Computed values

CaH2GeO4 (space group I-42d), at 3 GPa
functional: LAK
calculated lowest direct band-gap energy E_dir: 5.283 eV

Cd₅S₂SeTe₂ (space group R3m), ε = -2.25% along [0001], all other strain components zero
functional: HSE
calculated lowest direct band-gap energy E_dir: 0.945 eV

HfZr₂TiO₈ (space group Pm), strained +1.2% in shear between [010] and [100]
functional: PBE+U
calculated lowest direct band-gap energy E_dir: 2.779 eV

HfTi₃O₈ (space group C2/m), strained +1.2% in shear between [001] and [010]
functional: GGA-PBE
calculated lowest direct band-gap energy E_dir: 1.911 eV

AlBN₂ (space group P6̄m2), under 4 GPa pressure
functional: HSE06@PBE
calculated lowest direct band-gap energy E_dir: 3.553 eV

In₄SiO₈ (space group C2/m)
functional: SCAN
calculated lowest direct band-gap energy E_dir: 1.849 eV

Al₂SeS (space group P6̄m2), in the unit cell of Ga₂SeS
functional: GW (G₀W₀@PBEsol)
calculated lowest direct band-gap energy E_dir: 3.081 eV

Ga₂TeSe (space group P6̄m2), under 2 GPa pressure
functional: HSE06@PBE
calculated lowest direct band-gap energy E_dir: 0.741 eV
observed: GaTe0.5Se0.5 (alloy, monoclinic, C2/m): band gap 1.8 eV (nanostructure, photoluminescence)